Computed values

optB86b-vdW predicts that Mg3ZnO4 [Cmmm] has a shear modulus (VRH average) of 107.0 GPa and an E_Hill of 263.7 GPa. rVV10 gives trigonal TiSnS3Se [P3m1] a shear modulus (VRH average) of 20.12 GPa, an E_Hill of 51.14 GPa, an elastic stiffness coefficient c11 of 117.5 GPa, an elastic stiffness coefficient c12 of 31.20 GPa, an elastic stiffness coefficient c13 of 13.53 GPa and an elastic stiffness coefficient c33 of 38.22 GPa. PET-MAD-S 1.6 (machine-learned potential) predicts that GaSb [F-43m] (on the lattice of InSb) has a shear modulus (VRH average) of 25.29 GPa, an E_Hill of 56.23 GPa, an elastic stiffness coefficient c11 of 51.14 GPa, an elastic stiffness coefficient c12 of 10.63 GPa, an elastic stiffness coefficient c44 of 29.34 GPa and a Voigt-Reuss-Hill Poisson ratio ν_VRH of 0.112. In experiments on unstrained GaSb (cubic, F-43m), the Young's modulus is 76 GPa (298 K). In experiments on unstrained GaSb (phase not stated), the shear modulus is 34.2 GPa (isotropic average). In experiments on unstrained GaSb (zincblende, F-43m), the Poisson's ratio is 0.31. PET-OMat-S (machine-learned potential) predicts that hexagonal TaC [P-6m2] (on the lattice of TaN) has a shear modulus (VRH average) of 144.1 GPa, an E_Hill of 379.6 GPa, an elastic stiffness coefficient c11 of 545.6 GPa, an elastic stiffness coefficient c12 of 243.2 GPa, an elastic stiffness coefficient c13 of 212.9 GPa and an elastic stiffness coefficient c33 of 698.4 GPa. When unstrained TaC (B1, Fm-3m) is measured, the shear modulus is 220 GPa (300 K). When unstrained TaC (Fm-3m) is measured, the Young's modulus is 560 GPa. DFT-LDA gives SnTe [R3m] a shear modulus (VRH average) of 32.81 GPa, an E_Hill of 80.87 GPa, an elastic stiffness coefficient c11 of 92.70 GPa, an elastic stiffness coefficient c12 of 20.37 GPa, an elastic stiffness coefficient c13 of 38.26 GPa and an elastic stiffness coefficient c33 of 74.33 GPa. In experiments on SnTe (Fm-3m), the shear modulus is 19.7 GPa (ultrasonic pulse echo) and the Young's modulus is 51.2 GPa (ultrasonic pulse echo). GGA-PBEsol predicts that wurtzite CuCl [P63mc] has a shear modulus (VRH average) of 10.84 GPa, an E_Hill of 30.73 GPa, an elastic stiffness coefficient c11 of 72.41 GPa, an elastic stiffness coefficient c12 of 53.87 GPa and an elastic stiffness coefficient c13 of 53.20 GPa. In the lab, CuCl (F-43m) shows a Young's modulus of 24.8 GPa. In the lab, CuCl (zincblende, F-43m) shows a shear modulus of 8.78 GPa (Hill average from single-crystal stiffnesses, ultrasonic pulse). DFT-LDA gives wurtzite InP a shear modulus (VRH average) of 33.44 GPa, an E_Hill of 86.65 GPa, an elastic stiffness coefficient c11 of 118.9 GPa, an elastic stiffness coefficient c12 of 51.86 GPa and an elastic stiffness coefficient c13 of 39.12 GPa. In the lab, InP (F-43m) shows a shear modulus of 34.3 GPa (isotropic average of measured elastic constants). In the lab, InP (zincblende, F-43m) shows a Young's modulus of 92 GPa (single crystal, 300 K, any direction within (111) plane, derived from measured elastic constants, ultrasound velocity). rigid-ion Morse (force field) gives rhombohedral Mg5Zn2O7 [R-3m] a shear modulus (VRH average) of 104.0 GPa, an E_Hill of 260.3 GPa, an elastic stiffness coefficient c11 of 315.8 GPa, an elastic stiffness coefficient c12 of 106.1 GPa, an elastic stiffness coefficient c13 of 100.8 GPa and an elastic stiffness coefficient c33 of 321.2 GPa. PET-OMat-S (machine-learned potential) predicts that trigonal TaMnAl10 [P312] has a shear modulus (VRH average) of 71.59 GPa, an E_Hill of 175.4 GPa, an elastic stiffness coefficient c11 of 186.9 GPa, an elastic stiffness coefficient c12 of 52.42 GPa, an elastic stiffness coefficient c13 of 68.96 GPa and an elastic stiffness coefficient c33 of 205.6 GPa. EAM (force field) predicts that L12 NiAu3 [Pm-3m] has a shear modulus (VRH average) of 38.74 GPa, an E_Hill of 107.8 GPa, an elastic stiffness coefficient c11 of 193.6 GPa, an elastic stiffness coefficient c12 of 149.8 GPa, an elastic stiffness coefficient c44 of 56.78 GPa and a Voigt-Reuss-Hill Poisson ratio ν_VRH of 0.391. PET-OMAD-S (machine-learned potential) gives sphalerite-type CdTe a shear modulus (VRH average) of 13.65 GPa, an E_Hill of 36.86 GPa, an elastic stiffness coefficient c11 of 51.75 GPa, an elastic stiffness coefficient c12 of 35.49 GPa, an elastic stiffness coefficient c44 of 19.32 GPa and a Voigt-Reuss-Hill Poisson ratio ν_VRH of 0.350. When it is measured, the shear modulus is 13.9 GPa (polycrystal), the Young's modulus is 37 GPa (zincblende), the C11 is 53.51 GPa (zincblende, 298 K), the C12 is 36.5 GPa (zinc blende), the C44 is 20.95 GPa (zincblende, 77 K) and the Poisson's ratio is 0.4. MACE-MPA-0 (machine-learned potential) gives WVC2 [Pmm2] a shear modulus (VRH average) of 187.5 GPa and an E_Hill of 486.1 GPa. EAM (force field) predicts that bcc Fe [Im-3m] has a shear modulus (VRH average) of 80.37 GPa, an E_Hill of 207.7 GPa, an elastic stiffness coefficient c11 of 227.7 GPa, an elastic stiffness coefficient c12 of 135.7 GPa, an elastic stiffness coefficient c44 of 116.8 GPa and a Voigt-Reuss-Hill Poisson ratio ν_VRH of 0.292. When Fe (Im-3m) is measured, the shear modulus is 81.6 GPa (293 K), the Young's modulus is 207 GPa (ingot iron), the C11 is 237 GPa (α, bcc, single crystal, 298 K), the C12 is 135 GPa (bcc), the C44 is 116 GPa (α (ferrite), single crystal) and the Poisson's ratio is 0.291 (isotropic-solid value). DFT-LDA predicts that TlAlPAs [P3m1] has a shear modulus (VRH average) of 31.01 GPa, an E_Hill of 80.65 GPa, an elastic stiffness coefficient c11 of 110.4 GPa, an elastic stiffness coefficient c12 of 48.82 GPa, an elastic stiffness coefficient c13 of 37.85 GPa and an elastic stiffness coefficient c33 of 136.8 GPa. SevenNet-l3i5+D3(BJ) (machine-learned potential) gives rhombohedral BaMgSeTe [R3m] a shear modulus (VRH average) of 18.14 GPa, an E_Hill of 47.89 GPa, an elastic stiffness coefficient c11 of 66.82 GPa, an elastic stiffness coefficient c12 of 36.82 GPa, an elastic stiffness coefficient c13 of 31.06 GPa and an elastic stiffness coefficient c33 of 67.02 GPa. PET-OMat-S (machine-learned potential) predicts that hexagonal InBi [P63/mmc] has a shear modulus (VRH average) of 6.07 GPa, an E_Hill of 17.38 GPa, a total-energy difference E − E_P4/nmm of 55.81 meV atom⁻¹, a Voigt-Reuss-Hill Poisson ratio ν_VRH of 0.432, an aggregate compressional wave velocity V_P of 2.454 km s⁻¹ and a S-wave velocity of the polycrystalline material of 0.850 km s⁻¹.